First-principles data

r2SCAN+rVV10 run on Ti₂SiO₆ (I4̄) finished: average volume per atom = 13 A^3/atom
DFT-r2SCAN run on Ba₂NiAlN₃ (P1̄) finished: average volume per atom = 19 A^3/atom
DFT-r2SCAN run on Ag₂Zn₃O₄ (P3̄m1) finished: average volume per atom = 11 A^3/atom
DFT-r2SCAN run on In₂Ge₃N₄ (R3̄m) finished: average volume per atom = 15 A^3/atom
r2SCAN+rVV10 run on Y₃RuSb₄ (Pmc2₁) finished: average volume per atom = 27 A^3/atom
r2SCAN+rVV10 run on tin difluoride (Pbcn), spin polarization neglected finished: average volume per atom = 16 A^3/atom; vs expt.: SnF2 (P212121): volume = 18.11 Å³/atom (diffraction)
r2SCAN+rVV10 run on Hg₂GeBi₄ (R3m) finished: average volume per atom = 32 A^3/atom
DFT-r2SCAN run on Cu₆In (R3̄) finished: average volume per atom = 13 A^3/atom
DFT-r2SCAN run on Ca₂CuIn (Cmcm) finished: average volume per atom = 27 A^3/atom
DFT-r2SCAN run on HfO (P-62m) finished: average volume per atom = 12 A^3/atom
r2SCAN+rVV10 run on AgBi2Te4 (P3m1) finished: average volume per atom = 31 A^3/atom
DFT-r2SCAN run on IrCu₂Ag (P4/mmm) finished: average volume per atom = 14 A^3/atom
DFT-r2SCAN run on Ba3FeWN5 (P21) finished: average volume per atom = 19 A^3/atom
r2SCAN+rVV10 run on Cs₂Cd₃S₆ (C2/c) finished: average volume per atom = 28 A^3/atom
r2SCAN+rVV10 run on Sn₃Se₇ (P1) finished: average volume per atom = 27 A^3/atom
r2SCAN+rVV10 run on Sc2Te2S (Pbcn) finished: average volume per atom = 26 A^3/atom
r2SCAN+rVV10 run on CoPt₂IrTe₆ (P2/m) finished: average volume per atom = 23 A^3/atom
r2SCAN+rVV10 run on Sn₂Mo₃O₈ (R3m), spin polarization neglected finished: average volume per atom = 15 A^3/atom
r2SCAN+rVV10 run on Ba₂MnAuTe₂F₃ (P3̄m1) finished: average volume per atom = 25 A^3/atom
r2SCAN+rVV10 run on BaY₂Te₄ (Cm) finished: average volume per atom = 39 A^3/atom; vs expt.: BaY2Te4 (Pnma): volume = 34.95 Å³/atom (diffraction)
DFT-r2SCAN run on TaGa2Ge2 (I4/mmm) finished: average volume per atom = 19 A^3/atom
DFT-r2SCAN run on Li3MoO4(OH) (P-1) finished: average volume per atom = 9 A^3/atom
DFT-r2SCAN run on Rh₅AuC₄ (P2₁/c) finished: average volume per atom = 13 A^3/atom
DFT-r2SCAN run on K42Ag10MnTe27 (C2) finished: average volume per atom = 43 A^3/atom
DFT-r2SCAN run on Ca₃Ag₄Si₃ (P2₁/c) finished: average volume per atom = 22 A^3/atom
r2SCAN+rVV10 run on rhodium(IV) oxide (P3̄m1) finished: average volume per atom = 11 A^3/atom
DFT-HSE06 run on LiLaTc₂O₆ (R3) finished: average volume per atom = 12 A^3/atom
DFT-r2SCAN run on Co₄NiIr₅ (R3m) finished: average volume per atom = 13 A^3/atom
r2SCAN+rVV10 run on ScInS₂ (P2₁/m) finished: average volume per atom = 23 A^3/atom
DFT-r2SCAN run on Mg₃Cd₂O₅ (R3̄m) finished: average volume per atom = 11 A^3/atom
DFT-r2SCAN run on CdFeO₃ (Pnma) finished: average volume per atom = 10 A^3/atom
DFT-r2SCAN run on Ba₃BiSnO₄ (P1̄) finished: average volume per atom = 27 A^3/atom